Simulation summary

According to GGA-PBEsol, BeHg3S4 (beryllium mercury sulfide) (space group I-42m) ((001) biaxial strain, ε = -0.5%) has a volume per atom of 21.8 Å3/atom. According to MS2, KNaMgTe2 (potassium sodium magnesium telluride) (space group I-4m2) has a volume per atom of 33.8 Å3/atom. According to r²SCAN, YPt2B2C (yttrium platinum borocarbide) (space group I4/mmm) has a volume per atom of 12.8 Å3/atom. At the GGA-PBEsol level, Y2FeZnC (yttrium iron zinc carbide) (space group P4/mmm) (uniaxially strained by +2.4% along [110]) shows a volume per atom of 17.5 Å3/atom. At the HISS level, ordered Cd0.6Hg0.4Se0.6Te0.4 (space group Cm) shows a volume per atom of 30.9 Å3/atom. According to r²SCAN, the W-Fe compound WFe (space group Cmmm) has a volume per atom of 13.0 Å3/atom. At the r²SCAN level, ordered ZnS0.5Se0.5 (space group R3m) shows a volume per atom of 21.1 Å3/atom. At the r²SCAN level, Al2NiSi (aluminum nickel silicide) (space group P6_3/mmc) shows a volume per atom of 13.9 Å3/atom. At the r²SCAN level, ordered Hf0.5Zr1.5Au (space group P4mm) shows a volume per atom of 20.9 Å3/atom. According to SevenNet-l3i5 (machine-learned potential), CaAlF6 (calcium aluminum fluoride) (space group Fm-3m) has a volume per atom of 17.1 Å3/atom. According to GGA-PBEsol, ordered Sn0.6Ge0.4 (space group Imm2) (under 1 GPa) has a volume per atom of 29.3 Å3/atom. Measurements on LaCuO2 (R-3m) find a volume of 18.10 Å³/atom (diffraction). At the rev-vdW-DF2 level, delafossite LaCuO2 shows a volume per atom of 18.4 Å3/atom. According to HSE12, Pt4Pd3Au5 (space group Cm) has a volume per atom of 16.0 Å3/atom. At the LDA level, CaCd2GeSi (space group I4mm) shows a volume per atom of 20.7 Å3/atom. At the PET-OMat-S (machine-learned potential) level, Li2LaO6I (space group R-3) (under 8 GPa) shows a volume per atom of 12.0 Å3/atom. According to HSE06, the Nb-Zn compound Nb3Zn (space group Pm-3n) has a volume per atom of 16.9 Å3/atom. According to HSE06, the Y-Hf-Ni-Ga compound YHfNi4Ga2 (space group P-6m2) has a volume per atom of 15.2 Å3/atom. At the r²SCAN level, Re3Si4 (space group I4/mmm) shows a volume per atom of 13.0 Å3/atom. According to optB88-vdW, SrPtZn2Si (strontium platinum zinc silicide) (space group I4mm) has a volume per atom of 19.7 Å3/atom. According to r²SCAN, RbIrSe2 (rubidium iridium selenide) (space group R-3m) has a volume per atom of 24.2 Å3/atom. According to GGA-PBEsol, Sc2AsBi (space group P6_3/mmc) (under 1.5 GPa) has a volume per atom of 22.5 Å3/atom. According to BEEF-vdW, ordered MgS0.5Se0.5 (space group R-3m) has a volume per atom of 19.5 Å3/atom. As measured, MgGeO3 (R-3) has a volume of 9.67 Å³/atom (diffraction). According to WC, ilmenite-type MgGeO3 (space group R-3) has a volume per atom of 10.0 Å3/atom. At the rev-vdW-DF2 level, Sr2AuSi (strontium gold silicide) (space group Amm2) shows a volume per atom of 28.9 Å3/atom. At the HSE06 level, Sn2GeSi9 (space group P3m1) (uniaxially strained by +2.4% along [0001]) shows a volume per atom of 22.8 Å3/atom. According to r²SCAN, In5N4P (space group R3m) (uniaxially strained by -1.5% along [0001]) has a volume per atom of 17.2 Å3/atom. At the SevenNet-l3i5 (machine-learned potential) level, Cu3TaS4 (copper tantalum sulfide) (space group P-43m) shows a volume per atom of 18.4 Å3/atom. At the TPSS level, SrAlF6 (space group Fm-3m) shows a volume per atom of 19.0 Å3/atom. At the r²SCAN+SOC level, HfTiNbN3 (hafnium titanium niobium nitride) (space group I4mm) shows a volume per atom of 10.8 Å3/atom. At the PET-OMat-S (machine-learned potential) level, Sr3GeO5 (space group P-43m) (under 10 GPa) shows a volume per atom of 15.5 Å3/atom. According to LDA, Al4N3P (space group P-43m) (under 4 GPa) has a volume per atom of 12.1 Å3/atom. According to HSE06, the Ag-Y-Al-In compound Ag3Y6Al2In (space group Immm) has a volume per atom of 24.7 Å3/atom.